According to PBEsol+D3(BJ), In$_5$AlN$_5$As (space group No. 1) has a mean density of states in a window of roughly ±0.4 eV centred on E$_F$ of 0.072 states/eV per atom.

At the HISS level, bromine replacing tellurium (5-fold site) in La$_4$Te$_7$ (space group No. 35) (1 in 21) shows a mean density of states in a window of roughly ±0.4 eV centred on E$_F$ of 0.137 states/eV per atom.

According to DFT (PBEsol), a (11$\bar{2}$0)-oriented La$_3$N$_2$S surface (space group No. 164) (3.8 Å film) has a mean density of states in a window of roughly ±0.2 eV centred on E$_F$ of 0.646 states/eV per atom.

At the DFT (PBEsol) level, a (11$\bar{2}$0)-oriented BaPdP surface (space group No. 194) (10.4 Å film) shows a specific surface energy of 0.94 J/m².

At the hybrid DFT (HSE06) level, nitrogen replacing oxygen (site 2 of 2) in TiSn$_2$O$_6$ (space group No. 136) (1 in 24) shows a calculated largest eigenvalue gap in the neighborhood of the Fermi level of 2.994 eV, a calculated ε(lowest unoccupied) − ε(highest occupied) of 2.994 eV, a total magnetic moment per cell of 1 μB and a largest local spin magnetic moment μ$_{spin}$ of 0.764 μB.

At the DFT (r2SCAN) level, a (0 0 1)-oriented FeCo$_4$Ni$_4$ surface (space group No. 139) (6.9 Å film) shows a mean density of states in a window of roughly ±0.2 eV centred on E$_F$ of 1.016 states/eV per atom, a spin polarization near the Fermi level of -71.78 % and a largest local spin magnetic moment μ$_{spin}$ of 3.275 μB.

At the DFT (r2SCAN) level, Sr$_2$Cu$_2$SSeF$_2$ (space group No. 99) shows an a of 3.991 Å and a cell length c of 8.771 Å.

According to rVV10, SrZrO3 (space group C2/c) (remark: doubtful: it includes the strain energy of another functional's geometry) has a ΔE$_f$ of -3.42 eV per atom. When SrZrO3 (Pnma) is measured, the formation enthalpy is -422.6 kcal/mol (298 K).

At the DFT (PBEsol) level, In$_3$S$_4$ (space group No. 65) shows a ΔE$_f$ of -0.58 eV per atom.

According to hybrid DFT (HSE06), a neutral missing aluminum atom (site 2 of 2) in Al$_4$ZrTiO$_{10}$ (space group No. 38) (48-atom cell) has an average displacement of first-nearest-neighbor atoms away from the defect site of 0.189 Å and a maximum host-atom displacement of 0.294 Å.

According to BEEF-vdW, Br substituting for S (site 1 of 4) in Bi5SbS4Te5 (space group P3m1) (1 in 12) (remark: doubtful: it includes the strain energy of another functional's geometry) has a substitution energy of -0.22 eV.

According to r²SCAN+D4, a neutral missing copper atom (4-fold site) in cesium copper tribromide (space group No. 139) (30-atom cell) has a calculated largest eigenvalue gap in the neighborhood of the Fermi level of 2.823 eV and a calculated ε(lowest unoccupied) − ε(highest occupied) of 0.000 eV. Experiment gives undoped CsCuBr3 (orthorhombic, face-sharing octahedral dimers, C2221) a band gap of 1.8 eV (powder, 300 K, diffuse reflectance UV-Vis).